DFT results

Crystal & Space group & Case & experiment & Method & Remark & Top optical phonon [cm-1] \\
\hline
TlSe-type thallium monosulfide & - & - & - & DFT-PBE & without LO-TO splitting & 283 \\
ordered W$_{0.5}$Mo$_{0.5}$Pt & Pm, #6 & - & - & PET-MAD-S 1.6 (machine-learned potential) & without LO-TO splitting & 228 \\
S$_4$SbTa & P-6m2, #187 & - & - & DFT (LDA) & without LO-TO splitting & 389 \\
NaO$_3$ (sodium ozonide) & I4/mcm, #140 & - & - & SevenNet-l3i5 (machine-learned potential) & without LO-TO splitting & 1080 \\
NiZnSn2 & P-3m1 & - & - & DFT-PBEsol & without LO-TO splitting & 236 \\
cubic niobium nitride & - & - & - & DFT-PBE & without LO-TO splitting & 375 \\
Ge$_3$O$_7$Zn & C2, #5 & - & - & rigid-ion Morse (force field) & without LO-TO splitting & 962 \\
AlZrN2 & P-3m1 & - & - & PET-OMat-S (machine-learned potential) & without LO-TO splitting & 628 \\
ZrO$_2$ (zirconium dioxide) & Pbcn, #60 & - & ZrO2 (monoclinic, P21/c): highest zone-centre phonon = 753 cm⁻¹ (powder, Raman spectroscopy) & MACE-MPA-0 (machine-learned potential) & without LO-TO splitting & 708 \\
LaSb3O8 & Cm & - & - & MACE-MPA-0 (machine-learned potential) & without LO-TO splitting & 777 \\
O$_4$SiW & I-4m2, #119 & - & - & DFT-PBEsol & without LO-TO splitting & 819 \\
ordered Ga$_{0.4}$Al$_{0.6}$P & I-4m2, #119 & 3 GPa & - & DFT-PBE & without LO-TO splitting & 475 \\
ordered Cd$_{0.5}$Hg$_{0.5}$Se & P-4m2, #115 & +1% biaxial strain parallel to (001) & - & SevenNet-l3i5+D3(BJ) (machine-learned potential) & without LO-TO splitting & 182 \\
K2SeBr3I3 & R3m & - & - & PET-OMat-S (machine-learned potential) & without LO-TO splitting & 194 \\
WO3 & Pm-3m & - & - & BLYP & without LO-TO splitting & 563 \\
ordered Cd$_{0.5}$Zn$_{0.5}$Cl$_2$ & - & free-standing 2D crystal, +1% equibiaxial in-plane strain & - & PET-OMat-S (machine-learned potential) & without LO-TO splitting & 233 \\